DFT results

Zr6CSb (R-3, No. 148)
functional: r2SCAN meta-GGA
elastic stiffness constant C33: 198.0 GPa
elastic stiffness constant C44: 52.03 GPa
Poisson's ratio from the Hill-averaged bulk and shear moduli: 0.285
longitudinal wave velocity of the polycrystalline aggregate: 5.262 km s⁻¹
v_t (polycrystal): 2.885 km s⁻¹
Debye temperature derived from elastic moduli: 347.1 K

Fe3CoSi4 (R3)
functional: HSE12s
magnetic moment per atom: 0.92 Bohr magnetons per atom

ZrFeBC (P4/nmm, No. 129)
functional: MACE-MPA-0 (machine-learned potential)
remark: not the ground state
elastic stiffness constant C44: 78.17 GPa
Poisson's ratio from the Hill-averaged bulk and shear moduli: 0.284
longitudinal wave velocity of the polycrystalline aggregate: 6.912 km s⁻¹
v_t (polycrystal): 3.796 km s⁻¹
Debye temperature derived from elastic moduli: 568.0 K

Bi2GeO5 (Cmc21, No. 36)
functional: DFT (PBEsol)
volume per atom: 14.4 Å3/atom
measured: volume 14.46 Å³/atom (diffraction)